Calculated properties

KLi4NbO5 (#2) ((001)-plane biaxial strain: +3%) was studied in optB88-vdW, where its calculated minimum direct band gap equals 4.002 eV.

orthorhombic Sr2Si (#62) ((010)-plane biaxial strain: +0.75%) was studied in PBE, where its calculated minimum direct band gap equals 0.353 eV.

w-AlN (+3.6% biaxial strain in (0001), no Poisson relaxation) was studied in PBE, where its calculated minimum direct band gap equals 3.413 eV. When unstrained AlN (P63mc) is measured, the band gap is 6.3 eV (direct).

ordered In0.5Ga0.5P (#156) was studied in PBEsol, where its calculated minimum direct band gap equals 0.659 eV. In the lab, In0.5Ga0.5P (alloy, F-43m) shows a band gap of 1.9 eV (298 K, direct, random alloy (disordered Ga/In)).

scheelite-type KO4I was studied in HSE06@PBE, where its calculated minimum direct band gap equals 4.113 eV.

ordered Ga0.75Al0.25As (#160) (uniaxial strain ∥ [1-100]: +2%) was studied in PBE, where its calculated minimum direct band gap equals 0.530 eV. When Ga0.75Al0.25As (alloy, F-43m) is measured, the band gap is 1.81 eV (film, 300 K, direct, reflectivity).

Within HSE06, TiOS (F-43m) is found to have a calculated minimum direct band gap of 1.330 eV.

Within PBEsol0, cubic diamond (C) (uniaxial strain ∥ [001]: +3%) is found to have a calculated minimum direct band gap of 7.403 eV. In experiments on C (Fd-3m), the smallest direct gap is 7.06 eV (extrapolated to 0 K, by spectroscopic ellipsometry, on type IIa diamond, or 7.14 eV by another analysis of the spectra).